Computed values

| Crystal | Symmetry | System | Functional | Result | experimental value |
|---|---|---|---|---|---|
| Fe2Lu5B2C5 | #65 | - | PBE | average volume per atom 13.3 Å³ per atom | - |
| Sn3SiGe5C9 | #157 | - | HSE06@PBE | theoretical direct gap Eg,dir 2.699 eV | - |
| MoWSe4 | - | freestanding sheet, +2.25% uniaxial strain along a shortest lattice vector | GFN1-xTB (tight binding) | electron band mass 0.56 m_e | - |
| Au2CuSn3 | P63/mmc | -0.75% biaxial strain in the (0001) plane | PBEsol | near-Fermi-level density of states (DOS, window half-width ≈ 0.4 eV) 0.337 states/eV per atom; strain energy 1.409 meV/atom; mean in-plane normal stress in the tension-positive convention -1.266 GPa | - |
| AlNbO4 | Cmmm | +2% uniaxial strain along [001] | GW (G0W0@PBE) | theoretical E_gap 3.13 eV | - |
| Ni3Zn2O5 | #166 | spins ferromagnetic | PBE | total magnetic moment per atom 0.60 μ_B/atom | - |
| cubic perovskite AlLaO3 | - | - | r2SCAN | average volume per atom 10.8 Å³ per atom | volume 11.08 Å³/atom (diffraction) |
| Nb2ZrHf3N6 | #156 | +2.4% biaxial strain in the (0001) plane, other dimensions held | optB88-vdW | near-Fermi-level density of states (DOS, window half-width ≈ 0.4 eV) 0.393 states/eV per atom | - |